Computed values

crystal & space group & case & method & remark & result & measured \\
\hline
MgZnS2 & No. 115 & temperature: 300 & Boltzmann equation in PET-MAD, on a structure that the potential relaxed and DFT didn't & - & wave-like tunneling fraction of κL at 300 K from the Boltzmann transport equation with a machine learning potential 0.33 %; MLIP-BTE ratio of four-phonon to total scattering for heat-conducting modes at T = 300 K 8.6 %; phonon mean free path at 50% cumulative lattice thermal conductivity at 300 K (BTE, machine-learning potential) 111.0 nm; lattice thermal conductivity κa at 300 K (Boltzmann transport, ML potential) 23.16 W m-1 K-1; κL along b at 300 K (BTE, MLIP) 23.16 W m-1 K-1; κL along c at 300 K (MLIP-BTE) 16.81 W m-1 K-1 & - \\
CsLiSi2Te3 & R3c & - & DFT (r2SCAN) & without LO-TO splitting & top zone-centre optical mode 319 cm-1 & - \\
Sr8Be2GeSi5O16(BO3)4 & No. 3 & - & DFT (r2SCAN) & without LO-TO splitting & top zone-centre optical mode 1374 cm-1 & - \\
hcp xenon & - & - & the Bethe-Salpeter equation (on r²SCAN's bands) & - & BSE binding energy of the lowest singlet exciton 1.188 eV; oscillator strength f of the lowest-energy bright exciton, maximized over light polarization 17.7 per nm³; total oscillator strength density of the lowest-lying bright exciton 5.91 per nm³; splitting between the lowest singlet and the first non-dark singlet 0.000 meV; energy of the first bright exciton relative to the lowest singlet exciton 0.000 meV & Xe (fcc, Fm-3m): exciton binding energy = 1.02 eV (Wannier series Rydberg, fitted for n >= 2) \\
LiCa4Al6Ge6 & No. 229 & - & DFT (r2SCAN) & - & shear modulus 24.5 GPa; modulus of elasticity 62.7 GPa & - \\
Sr4CrV3O12 & No. 65 & - & derived from Berry phases for the Born charges (r²SCAN+U) & - & largest principal Born effective charge of V 11.17 e & - \\
MgTe (magnesium telluride) & No. 194 & - & r²SCAN+rVV10 & - & formation enthalpy -1.00 eV/atom & MgTe (P63mc): formation enthalpy = -208 kJ/mol, or -1.08 eV/atom (powder, tabulated experimental enthalpy) \\
AcCd2Ga2 & No. 139 & - & DFT (r2SCAN) & - & compression modulus 66 GPa & - \\
HgCdO2 & No. 12 & - & r²SCAN+rVV10 & - & magnetic moment 0.00 μB/atom & - \\
LiCuS & No. 216 & - & r²SCAN+D4 & - & calculated density 4.08 g/cm3; energy relative to competing phases 35 meV atom⁻¹ & - \\
Cs4Cu2Cd5S8 & No. 5 & - & DFT (r2SCAN) & - & shear modulus 13 GPa; modulus of elasticity 33 GPa & - \\
TaRe4Al4 & No. 139 & - & a learned potential, Reuss's bound at 300 K, on a structure that the potential relaxed and DFT didn't & - & bulk modulus in the Reuss approximation at 300 K computed with a machine-learned force field 218.1 GPa & - \\
Be4Se3S & No. 215 & - & hybrid DFT (HSE06) & - & formation enthalpy -0.99 eV/atom & - \\
DyMgPdAg & No. 216 & - & DFT (r2SCAN) & - & V/N 19.8 Å^3/atom & - \\
Y7In3N2 & Cmmm & - & r²SCAN, from the optical spectrum & - & ħω_p (Drude) 2.12 eV & - \\
Mg2TiGeO6 & No. 146 & temperature: 300 & hybrid DFT (HSE06) & - & κL along c at 300 K (HSE06, phonon BTE) 9.52 W m-1 K-1 & - \\
VO (vanadium monoxide) & No. 63 & - & Boltzmann equation in r²SCAN+U & without scattering by spins & lattice thermal conductivity anisotropy κ_max/κ_min at 300 K (r2SCAN+U, BTE) 1.29; lattice thermal conductivity along the least conductive direction at 300 K (BTE, r2SCAN+U) 31.60 W m-1 K-1; isotropically averaged lattice contribution to the thermal conductivity at 300 K (DFT+U, r2SCAN functional) 35.3 W m-1 K-1 & - \\
Ge2As2Te5 & Cm & - & r²SCAN+rVV10 & - & magnetic moment 0.00 μB/atom & - \\
TaMo & No. 129 & - & DFT (r2SCAN) & - & formation enthalpy -0.14 eV/atom & - \\
ZrSn3O8 & No. 31 & - & DFT (r2SCAN) & - & largest eigenvalue of κ_lat (r2SCAN, phonon BTE, T = 300 K) 31.80 W m-1 K-1 & - \\
SnSi2O6(110) slab & No. 15 & - & DFT (r2SCAN) & - & E_surf 1.08 J m-2 & - \\
SmPd4Ag4 & I4/mmm & - & DFT (r2SCAN) & - & calculated density 10.77 g/cm3; density of states at the Fermi energy 0.257 per eV per atom & - \\
SmRhS3 & No. 62 & carriers: electrons, per-atom: 0.1 & DFT (r2SCAN) & - & Tc at 0.1 e/atom electron doping (r2SCAN) 2.7 K; anisotropic Tc at a doping of 0.1 electrons per atom (r2SCAN) 3.0 K; r2SCAN λep at 0.1 e⁻/atom doping 0.50; logarithmic average phonon frequency ω_log at a doping of 0.1 electrons per atom in r2SCAN 21.9 meV & - \\
Li4Mg4Pt2Au2In3Al(201) slab & No. 35 & - & DFT (r2SCAN) & - & E_surf 0.93 J m-2 & - \\
TiO(SeO3) & No. 19 & - & DFT (r2SCAN) & - & ε∞ (r2SCAN) 4.67 & - \\
Ca2Ni9Al8 & R-3m & - & DFT (r2SCAN) & - & magnetic moment 0.00 μB/atom & - \\
CuCrS2 (copper chromium disulfide) & No. 160 & - & HSE06, on the structure from r²SCAN+rVV10 & - & HSE06 electronic dielectric constant 9.23 & - \\
WRe & P4/nmm & (110) surface & DFT (r2SCAN) & - & work function φ 5.00 eV & - \\
AgSi2P3 & No. 9 & temperature: 600, bands: hse06, carriers: electrons, doping: 19 & strained cells' levels (r²SCAN, without spin-orbit coupling) & - & deformation potential constant E1 for electrons 2.4 eV & - \\
V4O9(100) slab & No. 62 & - & DFT (r2SCAN) & - & work function φ 6.41 eV & - \\
AlBS3 & No. 36 & - & MPB, on r²SCAN with the gap of HSE06 & - & minimum wavelength for anomalous GVD in a waveguide 913 nm & - \\
CuNOF6 & No. 5 & - & r²SCAN+U+rVV10 & - & V/N 13.5 Å^3/atom & - \\